Simulation summary

Experiment gives VYO4 (I41/a) a = 5.04, c = 11.24 Å (powder, X-ray diffraction). Experiment gives VYO4 (I41/amd) a density of 4.22 g/cm³ (298 K). At the DFT-r2SCAN level, scheelite-type VYO4 shows a D_calc of 4.770 g/cm³, a mean NN distance of 1.832 Å, a lattice constant a of 5.034 Å, a unit cell dimension c of 11.20 Å and an average distance from V to its 4 nearest neighbors of 1.727 Å.
Experimentally, Al2Si2O7 (metakaolinite) has a density of 2.6 g/cm³ (298 K). According to DFT-r2SCAN, monoclinic Al2Si2O7 (No. 12) has a D_calc of 3.436 g/cm³, a mean NN distance of 1.665 Å, a lattice constant a of 5.989 Å, a b-axis lattice constant of 7.973 Å, a unit cell dimension c of 4.630 Å and an interaxial angle β in the conventional cell of 103.8 degrees.
At the DFT-HSE06 level, monoclinic TiRbKF4Cl2 (No. 8) shows a D_calc of 2.746 g/cm³, a mean NN distance of 2.197 Å, a lattice constant a of 12.47 Å, a b-axis lattice constant of 6.006 Å, a unit cell dimension c of 5.162 Å and an interaxial angle β in the conventional cell of 93.17 degrees.
At the DFT-r2SCAN level, tetragonal PdTa (No. 123) shows a D_calc of 14.81 g/cm³, a mean NN distance of 2.801 Å, a lattice constant a of 2.801 Å, a unit cell dimension c of 4.106 Å and an avg. NN distance at the Pd site (12 neighbors) of 2.835 Å.
According to DFT-r2SCAN, cubic La4O (No. 221) (biaxially strained by -1.6% in the (110) plane) has a D_calc of 6.906 g/cm³, a mean NN distance of 2.783 Å, a min. O–1NN distance of 2.558 Å, a longest O bond length in the first coordination shell of 2.592 Å and a (110) out-of-plane strain of 1.034 %.
According to DFT-r2SCAN, CoCu (Pm-3m) has a D_calc of 9.125 g/cm³, a mean NN distance of 2.437 Å, a lattice constant a of 2.814 Å and an avg. NN distance at the Cu site (8 neighbors) of 2.437 Å.
At the DFT-r2SCAN level, tetragonal Al3Cu2Ta (No. 99) shows a D_calc of 7.427 g/cm³, a mean NN distance of 2.626 Å, a lattice constant a of 2.769 Å, a unit cell dimension c of 11.35 Å and an avg. NN distance at the Cu site (12 neighbors) of 2.687 Å.
According to DFT-r2SCAN, TaNb7Pt4 (I4mm) has a D_calc of 12.95 g/cm³, a mean NN distance of 2.739 Å, a lattice constant a of 4.742 Å, a unit cell dimension c of 18.38 Å, an average distance from Nb to its 14 nearest neighbors of 3.024 Å and an average distance from Ta to its 14 nearest neighbors of 3.045 Å.
At the DFT-r2SCAN level, monoclinic SrGeTa2O8 (No. 12) shows a D_calc of 5.997 g/cm³, a mean NN distance of 1.901 Å, a lattice constant a of 8.664 Å, a b-axis lattice constant of 5.801 Å, a unit cell dimension c of 7.166 Å and an interaxial angle β in the conventional cell of 91.48 degrees.
According to DFT-r2SCAN, La4Pt4SbP3 (Imm2) has a D_calc of 9.585 g/cm³, a mean NN distance of 2.680 Å, a lattice constant a of 4.294 Å, a b-axis lattice constant of 16.70 Å, a unit cell dimension c of 7.491 Å and an avg. NN distance at the P site (3 neighbors) of 2.446 Å.
According to DFT-r2SCAN, rhombohedral ordered Cd0.75Hg0.25S0.5Te0.5 (No. 160) has a D_calc of 5.899 g/cm³, a mean NN distance of 2.652 Å, a lattice constant a of 4.399 Å, a unit cell dimension c of 43.20 Å and an average distance from the Hg site to its first coordination shell of 2.561 Å.
According to DFT-r2SCAN, orthorhombic ordered CGe0.5Si2.5 (No. 25) has a D_calc of 3.237 g/cm³, a mean NN distance of 1.936 Å, a lattice constant a of 3.470 Å, a b-axis lattice constant of 7.040 Å, a unit cell dimension c of 4.979 Å and an average distance from C to its 4 nearest neighbors of 1.974 Å.
At the DFT-r2SCAN level, monoclinic RuMo (No. 11) shows a D_calc of 11.14 g/cm³, a mean NN distance of 2.662 Å, a lattice constant a of 2.784 Å, a b-axis lattice constant of 3.778 Å, a unit cell dimension c of 5.587 Å and an interaxial angle β in the conventional cell of 90.01 degrees.
At the DFT-r2SCAN level, hexagonal Al3Cu3Pt2 (No. 189) shows a D_calc of 9.832 g/cm³, a mean NN distance of 2.537 Å, a lattice constant a of 6.816 Å, a unit cell dimension c of 2.778 Å and an avg. NN distance at the Pt site (11 neighbors) of 2.651 Å.
According to DFT-r2SCAN, monoclinic ordered Ba1.5Sr1.5OSe2 (No. 5) has a D_calc of 4.947 g/cm³, a mean NN distance of 2.918 Å, a lattice constant a of 7.499 Å, a b-axis lattice constant of 13.07 Å, a unit cell dimension c of 7.490 Å and an interaxial angle β in the conventional cell of 110.8 degrees.
At the DFT-r2SCAN level, orthorhombic CuCd2Ti6 (No. 69) shows a D_calc of 6.191 g/cm³, a mean NN distance of 2.777 Å, a lattice constant a of 3.976 Å, a b-axis lattice constant of 11.95 Å, a unit cell dimension c of 13.00 Å and an average distance from Cd to its 12 nearest neighbors of 2.962 Å.
According to DFT-PBEsol, tetragonal CuTiBa2N (No. 123) has a D_calc of 5.279 g/cm³, a mean NN distance of 2.605 Å, a lattice constant a of 5.688 Å, a unit cell dimension c of 3.889 Å and an avg. NN distance at the Ti site (2 neighbors) of 1.945 Å.
In the lab, SnO2 (tetragonal, hexagonal or orthorhombic) shows a density of 6.95 g/cm³. According to DFT-HSE06, tetragonal SnO2 (No. 82) has a D_calc of 3.399 g/cm³, a mean NN distance of 1.930 Å, a lattice constant a of 10.08 Å, a unit cell dimension c of 5.793 Å and an avg. NN distance at the Sn site (4 neighbors) of 1.931 Å.
At the DFT-r2SCAN level, orthorhombic In3Pd2NiCa6 (No. 65) shows a D_calc of 4.839 g/cm³, a mean NN distance of 3.094 Å, a lattice constant a of 5.024 Å, a b-axis lattice constant of 15.03 Å, a unit cell dimension c of 7.785 Å and an average distance from Pd to its 8 nearest neighbors of 3.038 Å.
According to DFT-r2SCAN, tetragonal AlCuBe2S4 (No. 121) has a D_calc of 3.006 g/cm³, a mean NN distance of 2.168 Å, a lattice constant a of 5.054 Å, a unit cell dimension c of 10.24 Å and an avg. NN distance at the Al site (4 neighbors) of 2.252 Å.
In experiments on TiGe (orthorhombic, Pmm2), the density is 5.86 g/cm³. According to DFT-r2SCAN, orthorhombic TiGe (No. 63) has a D_calc of 6.263 g/cm³, a mean NN distance of 2.560 Å, a lattice constant a of 3.620 Å, a b-axis lattice constant of 9.565 Å, a unit cell dimension c of 3.691 Å and an avg. NN distance at the Ti site (7 neighbors) of 2.681 Å.
According to DFT-HSE06, trigonal ordered Mg0.5Hg0.25Zn0.25S (No. 156) has a D_calc of 4.034 g/cm³, a mean NN distance of 2.430 Å, a lattice constant a of 4.008 Å, a unit cell dimension c of 13.10 Å and an avg. NN distance at the Mg site (4 neighbors) of 2.448 Å.
According to DFT-r2SCAN, tetragonal AgPd2Sc (No. 123) has a D_calc of 9.347 g/cm³, a mean NN distance of 2.808 Å, a lattice constant a of 4.135 Å, a unit cell dimension c of 3.800 Å and an avg. NN distance at the Ag site (12 neighbors) of 2.846 Å.
According to rev-vdW-DF2, rhombohedral AsSeCl (No. 160) has a D_calc of 4.306 g/cm³, a mean NN distance of 2.648 Å, a lattice constant a of 3.720 Å, a unit cell dimension c of 18.27 Å and an avg. NN distance at the As site (6 neighbors) of 2.668 Å.